Computed values

DFT-r2SCAN run on Li2HgO2 [I4/mmm, no. 139] finished: mass per unit volume = 7.09 g/cc, E_compound − E_competing phases = -7 meV/atom, cohesive energy per atom = 3.22 eV/atom
r2SCAN+rVV10 run on La6CNI3 [C2, no. 5] finished: atomic volume = 29.0 A^3/atom
r2SCAN+U run on Ba2CrF6 [P2_1/c, no. 14] (remark: the magnetic order is undecided) finished: largest local moment = 3.08 Bohr magnetons, spontaneous magnetization = 0.30 T, energy change from FM to the most stable non-FM ordering = -0.1 meV per magnetic atom
DFT-r2SCAN run on IrGe3BAs4 [P1, no. 1] finished: E_form = -0.20 eV/atom
DFT-r2SCAN run on Na2Cu(OH)4 [P2_1/c, no. 14] finished: E_form = -1.21 eV/atom
DFT-PBE run on LiRh3 [Imm2] finished: E_form = -0.14 eV/atom
DFT-r2SCAN run on CuO [P6422] finished: atomic volume = 9.8 A^3/atom [lab value: CuO (C2/c): volume 10.13 Å³/atom (diffraction)]
DFT-r2SCAN run on Tl2SnF6 [P-3m1] finished: E_form = -2.46 eV/atom
DFT-HSE06 run on LuTaO4 [Pnc2, no. 30] finished: calculated smallest direct band-gap energy E_g,dir = 5.45 eV, mass per unit volume = 9.28 g/cc, E_compound − E_competing phases = 37 meV/atom [lab value: LuTaO4 (phase not stated): density 9.75 g/cm³]
HSE06+D3 run on VMoO5 [P4/n] finished: largest local moment = 0.33 Bohr magnetons, spontaneous magnetization = 0.00 T, energy change from FM to the most stable non-FM ordering = -51 meV per magnetic atom [lab value: ordered moment 0.41 μB (for V, 2 K, neutron powder diffraction)]
DFT-HSE06 run on rhombohedral CsGeBr3 [R3m, no. 160] finished: calculated smallest direct band-gap energy E_g,dir = 1.89 eV
r2SCAN+rVV10 run on CoMoCl5 [P4/n, no. 85] finished: mass per unit volume = 3.54 g/cc, E_compound − E_competing phases = 81 meV/atom, cohesive energy per atom = 3.61 eV/atom